Ni$_{32}$SiN$_{16}$ (I4/mmm, No. 139), no spin by r²SCAN → density 7.72 g/cm³, cohesive energy 4.56 eV/atom, states at Fermi level 0.78 per eV per atom
CrSiSe3 (R-3), (0001) surface by r2SCAN+rVV10 → surface energy 0.16 J/m2
wolframite-type scandium orthotantalate, element: O by r2SCAN, with a core hole → mean O 1s binding energy with a core hole 527.75 eV, range of the O 1s binding energies over the sites 0.00 eV
boron carbide (B$_{13}$C$_{2}$), (02$\bar{2}$1) slab by r²SCAN → work function 5.00 eV
orthorhombic bismuth chromite by r2SCAN+rVV10 → largest atomic moment 2.36 μB, magnetisation 0.00 T, lead of parallel spins over the best other order -42 meV per magnetic atom; vs expt.: BiCrO3 (C2/c): saturation moment per atom = 0.01 μB (in a saturating field, approximate weak net moment of antiferromagnet, below 120 K); BiCrO3 (monoclinic distorted perovskite, C2/c): ordered moment = 2.55 μB (powder, for Cr, neutron diffraction)
CaPbBi$_{4}$Nb$_{4}$O$_{18}$ (Cm, No. 8) by HSE06 → net magnetic moment 0.00 μB/atom
RaPt5 (P6/mmm) by r²SCAN → bulk modulus 158 GPa
RuW$_{7}$S$_{16}$ (ruthenium tungsten sulfide) (Cm, No. 8) by HSE06+D3 → formation energy -0.80 eV/atom
permingeatite (Cu$_{3}$SbSe$_{4}$) by r2SCAN+rVV10 → theoretical band gap 0.00 eV; vs expt.: band gap = 0.31 eV (300 K, reported gaps scatter widely, probably defects, absorption)
YCrO4 (I41/amd) by r²SCAN → net magnetic moment 0.17 μB/atom
ScWB$_{3}$ (scandium tungsten boride) (Cmcm, No. 63), (131) slab by the study of adsorption in BEEF-vdW (on RPBE's structures) → spread of the adsorption energy of O over BEEF-vdW's ensemble 0.26 eV
copper cadmium germanium sulfide (Cu$_{2}$CdGeS$_{4}$) (Pc, No. 7) by r2SCAN+rVV10 → shear modulus 29 GPa, Young's modulus 77 GPa
ScAl$_{2}$CON (P6$_{3}$mc, No. 186) by TASK → theoretical excess of the least direct gap over the band gap in TASK 1.25 eV
Ti$_{3}$ZnO (titanium zinc oxide) (Cmcm, No. 63) by r²SCAN → density 5.58 g/cm³, energy above competing phases 0 meV/atom, cohesive energy 4.96 eV/atom, states at Fermi level 0.61 per eV per atom
HfNi$_{4}$As$_{2}$ (hafnium nickel arsenide) (P4$_{2}$/mnm, No. 136) by r²SCAN → bulk modulus 191 GPa
HfCu2P2 (P-3m1), (0001) surface by r²SCAN → surface energy 0.70 J/m2